Calculated properties

Q: What does PET-MAD-S 1.6 (machine-learned potential) give for the zirconium vanadium silicide ZrVSi2 in Pmc2_1?
A: The lowest optical phonon at the zone centre (negative if imaginary) is 136.9 cm⁻¹.

Q: What does PBE give for a sheet of SnBrI?
A: The lowest optical phonon at the zone centre (negative if imaginary) is 54.30 cm⁻¹.

Q: What does PET-MAD-S 1.6 (machine-learned potential) give for Ti2TaNbSi8 in Cm?
A: The lowest optical phonon at the zone centre (negative if imaginary) is 115.6 cm⁻¹.

Q: What does PBEsol give for HfTi3O8 in Cmmm (+1% biaxial strain in the (001) plane, other dimensions held)?
A: The lowest optical phonon at the zone centre (negative if imaginary) is -114.4 cm⁻¹, the mean electronic relative permittivity is 7.014 and the long-wavelength refractive index (mean over directions) is 2.648.

Task: estimate the PBEsol result for cubic O2Zr in Fm-3m (at 4 GPa).
Answer: lowest optical phonon at the zone centre (negative if imaginary) 264.7 cm⁻¹

Task: estimate the PBEsol result for ordered Ge1.5Si0.5C in P6_3/mmc.
Answer: lowest optical phonon at the zone centre (negative if imaginary) -50.00 cm⁻¹

Task: estimate the PBE+D3(BJ) result for CdMgSTe in P3m1 (+2% biaxial strain in the (0001) plane).
Answer: lowest optical phonon at the zone centre (negative if imaginary) 36.26 cm⁻¹

Task: estimate the PBE result for a nanosheet of ordered In0.5Ga0.5S.
Answer: lowest optical phonon at the zone centre (negative if imaginary) 54.05 cm⁻¹

Q: What does r2SCAN give for the indium copper scandium oxide InCuSc2O4 in P-6m2?
A: The lowest optical phonon at the zone centre (negative if imaginary) is 47.94 cm⁻¹.

Q: What does r2SCAN give for rock-salt VC in Fm-3m (-2% biaxial strain in the (001) plane)?
A: The lowest optical phonon at the zone centre (negative if imaginary) is 504.8 cm⁻¹.

Q: What does PBE+D3(BJ) give for Te-I (+0.75% shear strain between [1-100] and [11-20])?
A: The lowest optical phonon at the zone centre (negative if imaginary) is 80.51 cm⁻¹.

Measurements on HfO2 (phase not stated) find an electronic permittivity of 4 (from refractive index squared).
Q: What does PBEsol give for t-HfO2?
A: The lowest optical phonon at the zone centre (negative if imaginary) is 101.2 cm⁻¹ and the mean electronic relative permittivity is 5.030.

Task: estimate the PBEsol result for the platinum antimonide PtSb2 in Pa-3 (on the lattice of PtBi2).
Answer: lowest optical phonon at the zone centre (negative if imaginary) 65.95 cm⁻¹

Task: estimate the PET-OMat-S (machine-learned potential) result for γ-ZrH in P42/mmc (at 3 GPa).
Answer: lowest optical phonon at the zone centre (negative if imaginary) 157.7 cm⁻¹

Task: estimate the MACE-MPA-0 (machine-learned potential) result for Ba3HfTi2O9 in P4mm.
Answer: lowest optical phonon at the zone centre (negative if imaginary) -268.6 cm⁻¹

Experiment gives unstrained LiF (Fm-3m) an electronic permittivity of 1.96. Experiment gives unstrained LiF (cubic, Fm-3m) a refractive index of 1.3915 (at 589 nm, 298 K).
Q: What does LDA give for the lithium fluoride LiF in Fm-3m (-0.8% uniaxial strain along [001])?
A: The lowest optical phonon at the zone centre (negative if imaginary) is 342.1 cm⁻¹, the mean electronic relative permittivity is 2.120, the long-wavelength refractive index (mean over directions) is 1.456 and the birefringence (extraordinary less ordinary index) is -0.002.

Task: estimate the PET-MAD-S 1.6 (machine-learned potential) result for AlGa2P2Sb in Imm2 (on the lattice of Ga2AlAs2Sb).
Answer: lowest optical phonon at the zone centre (negative if imaginary) 78.84 cm⁻¹

Task: estimate the r2SCAN result for ordered AlAs0.5Sb0.5 in R3m (-1% uniaxial strain along [11-20]).
Answer: lowest optical phonon at the zone centre (negative if imaginary) 64.14 cm⁻¹

Task: estimate the PET-OMat-S+D3(BJ) (machine-learned potential) result for In4SeS3 in P3m1.
Answer: lowest optical phonon at the zone centre (negative if imaginary) 19.97 cm⁻¹

Task: estimate the SevenNet-0 (machine-learned potential) result for TaVCN in P3m1.
Answer: lowest optical phonon at the zone centre (negative if imaginary) 20.16 cm⁻¹

Q: What does PET-OMat-S (machine-learned potential) give for AlInPSb in Pmm2?
A: The lowest optical phonon at the zone centre (negative if imaginary) is 65.15 cm⁻¹.

Task: estimate the LDA result for β-Ge3N4 in P63/m.
Answer: lowest optical phonon at the zone centre (negative if imaginary) 107.0 cm⁻¹

Task: estimate the PBEsol result for Be4O7Te in F-43m (at 12 GPa).
Answer: lowest optical phonon at the zone centre (negative if imaginary) 130.3 cm⁻¹, mean electronic relative permittivity 3.290, long-wavelength refractive index (mean over directions) 1.814 and birefringence (extraordinary less ordinary index) 0.000

Task: estimate the rVV10 result for Al2NP in P-3m1.
Answer: lowest optical phonon at the zone centre (negative if imaginary) -25.95 cm⁻¹

Task: estimate the PET-OMat-S (machine-learned potential) result for the lead mercury telluride Pb2HgTe3 in Imm2.
Answer: lowest optical phonon at the zone centre (negative if imaginary) 14.98 cm⁻¹

Q: What does PBEsol give for calcite-type BO3V?
A: The lowest optical phonon at the zone centre (negative if imaginary) is 249.9 cm⁻¹.

Task: estimate the SevenNet-0 (machine-learned potential) result for CGeO4 in C2.
Answer: lowest optical phonon at the zone centre (negative if imaginary) 47.25 cm⁻¹

Task: estimate the PET-MAD-S 1.6 (machine-learned potential) result for the rubidium barium indium phosphide RbBaInP2 in P-4m2.
Answer: lowest optical phonon at the zone centre (negative if imaginary) -70.36 cm⁻¹

Q: What does PET-MAD-S 1.6+D3(BJ) (machine-learned potential) give for In7P3Sb4 in R3m?
A: The lowest optical phonon at the zone centre (negative if imaginary) is 21.87 cm⁻¹.

Task: estimate the PET-OMAD-S (machine-learned potential) result for NbO6Rb2Sb in Fm-3m.
Answer: lowest optical phonon at the zone centre (negative if imaginary) 139.3 cm⁻¹

Task: estimate the MACE-MPA-0 (machine-learned potential) result for C2NbSiTa2 in I4mm.
Answer: lowest optical phonon at the zone centre (negative if imaginary) 72.59 cm⁻¹

Q: What does PET-MAD-S 1.6 (machine-learned potential) give for a nanosheet of C (-1.5% uniaxial strain along a shortest lattice vector)?
A: The lowest optical phonon at the zone centre (negative if imaginary) is 811.8 cm⁻¹.